[r²SCAN+rVV10] triclinic Cs2GeO2 [No. 2]: average volume per atom = 25.1 A^3/atom
[r²SCAN+rVV10] orthorhombic CsScAmSe5 [No. 63]: average volume per atom = 28.6 A^3/atom
[r²SCAN] ScMg3Ag [C2/m]: average volume per atom = 21.3 A^3/atom
[r²SCAN+rVV10] monoclinic Cs3Er2YS6 [No. 12]: average volume per atom = 28.2 A^3/atom
[r²SCAN+U] monoclinic SrLaCuRuO6 [No. 7]: average volume per atom = 12.3 A^3/atom
[r²SCAN+U+rVV10] monoclinic Fr2NiI4 [No. 11]: average volume per atom = 46.0 A^3/atom
[r²SCAN+rVV10] rhombohedral Na3ZnIn3Cl8 [No. 166]: average volume per atom = 26.6 A^3/atom
[r²SCAN+rVV10] monoclinic PtV2Se7 [No. 12]: average volume per atom = 20.7 A^3/atom
[r²SCAN] orthorhombic La2Cu2In [No. 55]: average volume per atom = 24.4 A^3/atom; vs measured: La2Cu2In (P4/mbm): volume = 24.39 Å³/atom (diffraction)
[r²SCAN+rVV10] orthorhombic RbAgH2Cl4 [No. 23]: average volume per atom = 22.8 A^3/atom
[r²SCAN+rVV10] orthorhombic C14H14CdN4O4 [No. 45]: average volume per atom = 9.6 A^3/atom
[r²SCAN] monoclinic Sr8RhAgAu2 [No. 10]: average volume per atom = 40.8 A^3/atom
[r²SCAN+U] triclinic Li2CuP4O12 [No. 2]: average volume per atom = 11.8 A^3/atom
[r²SCAN] LaIrPt [Imma]: average volume per atom = 22.7 A^3/atom
[r²SCAN] triclinic CsBe2(HPO4)(PO4) [No. 2]: average volume per atom = 12.2 A^3/atom
[r²SCAN] orthorhombic RbSrRhF6 [No. 74]: average volume per atom = 16.9 A^3/atom